DFT results

With SCAN, we obtain for NaLaTi2O6 [P4/mmm] a theoretical band gap Eg of 2.38 eV. Calculations on C12H32N2O9 [C2, no. 5] with r²SCAN+D3(BJ) yield a theoretical band gap Eg of 5.31 eV. Calculations on SiO2 [P6322, no. 182] (-1% uniaxial strain along [1-100]) with SCAN yield a theoretical band gap Eg of 6.10 eV. In experiments on unstrained SiO2 (amorphous), the band gap is 9.1 eV. Calculations on ordered Sn0.2Ge0.8S0.6Te0.4 [R3m, no. 160] with hybrid DFT (HSE06) yield a theoretical band gap Eg of 0.63 eV. With mBEEF, we obtain for InYAl [P-62m] a theoretical band gap Eg of 0.00 eV. With hybrid DFT (HSE06), we obtain for HgZn2Co3Zr3 [Amm2, no. 38] (Amm2 order with 50% unlike pairs) a theoretical band gap Eg of 0.00 eV. With r²SCAN+D3(BJ), we obtain for C12H12S4 [P21/c, no. 14] (at 0.5 GPa) a theoretical band gap Eg of 1.50 eV. With hybrid DFT (HSE06), we obtain for LaFe2Ga [P63/mmc] a theoretical band gap Eg of 0.00 eV. Calculations on W3TaTe8 [P-6m2, no. 187] with hybrid DFT (HSE06) yield a theoretical band gap Eg of 0.00 eV. With hybrid DFT (HSE06), we obtain for SnGePb4 [P-3m1] a theoretical band gap Eg of 0.00 eV. Calculations on AgLuS2 [R-3m] with rMS-RPBEl yield a theoretical band gap Eg of 2.29 eV. With hybrid DFT (HSE06), we obtain for Bi2Ca2Sr2Se [I4/mmm, no. 139] (at 1 GPa) a theoretical band gap Eg of 0.97 eV. With HISS, we obtain for wurtzite ZnS a theoretical band gap Eg of 3.99 eV. As measured, it has a band gap of 3.91 eV (2H, 2 K, gap at Gamma). With mBEEF, we obtain for In2LiAsS2 [I-4m2, no. 119] a theoretical band gap Eg of 1.25 eV. With CAM-B3LYP, we obtain for Pb3Sn3S4Se2 [P3m1] (remark: doubtful: it relaxed to a cell whose proportions differ from the given one's by over 8%) a theoretical band gap Eg of 3.13 eV. Calculations on Y4Ba3O9 [R3, no. 146] with hybrid DFT (HSE06) yield a theoretical band gap Eg of 4.94 eV. Measurements on Y4Ba3O9 (R3) find a band gap of 5.59 eV (powder, diffuse reflectance). Calculations on NbGe2 [Pnma, no. 62] with r²SCAN+D3(BJ) yield a theoretical band gap Eg of 0.00 eV. In the lab, NbGe2 (P6222) shows a band gap of 0 eV (a metal, no gap). Calculations on C2I4O2Pt2 [C2/c, no. 15] (+1.6% biaxial strain in the (010) plane, other dimensions held) with HSE06+D3(BJ) yield a theoretical band gap Eg of 2.57 eV. With hybrid DFT (HSE06), we obtain for ZrCs2I3Cl3 [Fmm2, no. 42] a theoretical band gap Eg of 2.96 eV. With rev-vdW-DF2, we obtain for Pt2TiS2Se4 [Cm, no. 8] a theoretical band gap Eg of 0.17 eV. Calculations on Hf2WV2Se10 [P-3m1] with PBEsol+SOC yield a theoretical band gap Eg of 0.00 eV. With rev-vdW-DF2, we obtain for B2NP [P3m1, no. 156] a theoretical band gap Eg of 0.00 eV. Calculations on Hf3V2In3 [Immm] with DFT (r2SCAN) yield a theoretical band gap Eg of 0.00 eV. Calculations on GaIr [R-3m, no. 166] with DFT (PBEsol) yield a theoretical band gap Eg of 0.00 eV.